compound  symmetry  system  measured  theory  remark  result
rhombohedral TiB3  R-3m, No. 166  -  -  rMS-RPBEl  -  volume 8.6 Å³ per atom
hexagonal ZrScP4  P6/mmm, No. 191  -  -  LAK  -  density of states within about 0.2 eV of the Fermi level 0.464 states/eV per atom
orthorhombic ZrTaNbMoS8  Pmm2, No. 25  -  -  HSE06+D3(BJ)  -  density of states within about 0.4 eV of the Fermi level 0.202 states/eV per atom; spin polarisation near the Fermi level 29.91 %; largest spin moment on one atom 0.444 μB
tetragonal YPd5Al2  I4/mmm, No. 139  -  -  DFT (r2SCAN)  -  density of states within about 0.2 eV of the Fermi level 0.250 states/eV per atom
NiAs-type MgTe  P63/mmc  +3% biaxial strain in the (0001) plane  unstrained MgTe (F-43m): band gap 3.5 eV (quoted in the Experimental column of Table 1)  hybrid DFT (HSE06)  -  calculated smallest direct gap 1.994 eV; hole mass (harmonic mean over directions) 0.285 m_e; energy relative to the unstrained cell 15.09 meV/atom; mean in-plane stress, positive in tension 2.959 GPa
tetragonal Sr2HfSnSe6  P4mm, No. 99  -  -  DFT (r2SCAN)  -  volume 29.4 Å³ per atom
monoclinic PbS3  P21/m, No. 11  at 3 GPa  -  r2SCANh  doubtful  calculated smallest direct gap 0.430 eV
monoclinic Ba2MnB2O6  C2/m, No. 12  spins alternating (110) planes  -  DFT (r2SCAN)  -  largest spin moment on one atom 4.550 μB; energy relative to the ferromagnetic start -7.07 meV per Mn atom
trigonal BeCd5S4Te2  P3m1, No. 156  -  -  SCAN  doubtful: it includes the strain energy of another functional's geometry  formation energy -0.68 eV per atom
orthorhombic Cd4S3Te  Cmmm, No. 65  -  -  DFT (PBEsol)  -  shear modulus (Hill average) 31.18 GPa; Young's modulus (Hill average) 82.06 GPa; Poisson's ratio (Hill average) 0.316; longitudinal speed of sound in a polycrystal 4.232 km/s; transverse speed of sound in a polycrystal 2.196 km/s; elastic Debye temperature 262.7 K
orthorhombic C2N2S2Se  Pnma, No. 62  +2.4% biaxial strain in the (001) plane  -  r2SCAN+D3(BJ)-ATM  -  hole mass (harmonic mean over directions) 2.471 m_e; energy relative to the unstrained cell 1.163 meV/atom; mean in-plane stress, positive in tension 0.405 GPa
orthorhombic KCa2BiO5  Immm, No. 71  -  -  DFT (PBEsol)  -  volume 15.4 Å³ per atom